Calculated properties

* smithsonite (ZnCO3) in R-3c, +1.6% biaxial strain in the (0001) plane: DFT-PBEsol softest optical mode frequency at q = 0 (negative if unstable) 140.6 cm⁻¹, average high-frequency dielectric constant 3.525, directionally averaged long-wavelength refractive index 1.877, birefringence Δn (ne − no) -0.269; vs experimental value: unstrained ZnCO3 (R-3c): refractive index = 1.7; unstrained ZnCO3 (smithsonite, R-3c): size of the birefringence = 0.23 (at 589 nm)
* VTe2, 2D form: revPBE magnetic moment 0.33 Bohr magnetons per atom
* RuCo3Ge2Si2 in Cm, (001) plane strained biaxially by -3%: DFT-PBEsol V/N 12.4 Å³ per atom
* ZrSF2 in P4/mmm: DFT (r2SCAN) theoretical lowest direct bandgap 1.602 eV
* Y3TlZnP4 in P-43m, under 1 GPa: DFT (LDA) V/N 27.6 Å³ per atom
* Ta3As5 in Pmmm: PET-OMat-S (machine-learned potential) enthalpy of formation -0.05 eV atom⁻¹
* WNbC2 in R-3m: DFT-PBE enthalpy of formation -0.20 eV atom⁻¹
* BaK2S2 in P-3m1: DFT-PBEsol B0 28 GPa
* cubic BaSnO3 in Pm-3m: GW (G0W0 from PBE) theoretical energy band gap 2.31 eV; vs experimental value: band gap = 3.1 eV (perovskite)
* cubic HfO2: DFT-PBEsol (remark: doubtful: it includes the strain energy of another functional's geometry) enthalpy of formation -3.60 eV atom⁻¹; vs experimental value: HfO2 (monoclinic, P21/c): formation enthalpy = -1144.7 kJ/mol, or -3.9547 eV/atom (298 K)
* AlTaCSi in R3m: PET-OMAD-S (machine-learned potential) B0 166 GPa
* MgPb3O4 in P4mm: revTPSS conduction-band effective mass 0.44 m0
* TaAl in C2/m: MACE-MPA-0 (machine-learned potential) V/N 16.8 Å³ per atom
* Ni3Cd2Si3P6 in I-43m: DFT-PBE V/N 16.8 Å³ per atom
* TaNbN in P3m1: LDA (VWN) DOS within ~0.2 eV of EF 0.407 states/eV per atom, Fermi-surface average of vF 6.125 10⁵ m/s
* Bi3Sb in Pm: MACE-MPA-0 (machine-learned potential) B0 32 GPa
* Sc3PO7 in R3m, keeping the Ga3PO7 lattice: PBEsol+U theoretical lowest direct bandgap 5.522 eV
* Pb2BiNbO6 in P4/mmm: vdW-DF-C09 (remark: doubtful: it includes the strain energy of another functional's geometry) enthalpy of formation -1.64 eV atom⁻¹
* HfNF in F-43m, under uniaxial strain of -2.4% in the [111] direction: DFT-PBEsol softest optical mode frequency at q = 0 (negative if unstable) 247.0 cm⁻¹, average high-frequency dielectric constant 6.130
* Fe3Ni2 in C2/m: SevenNet-0 (machine-learned potential) V/N 11.3 Å³ per atom
* Mo3NbO8 in P2/m: DFT-PBE enthalpy of formation -1.93 eV atom⁻¹
* AgBiS2 in R-3m: DFT-PBE V/N 22.6 Å³ per atom; vs experimental value: AgBiS2 (P-3m1): volume = 22.79 Å³/atom (diffraction)
* La2FeScO6 in P4/mmm, under 10 GPa: hybrid DFT (HSE06) magnetic moment 0.30 Bohr magnetons per atom
* Au2Ag3Cu3 in P4mm: PET-MAD-S 1.6 (machine-learned potential) enthalpy of formation 0.00 eV atom⁻¹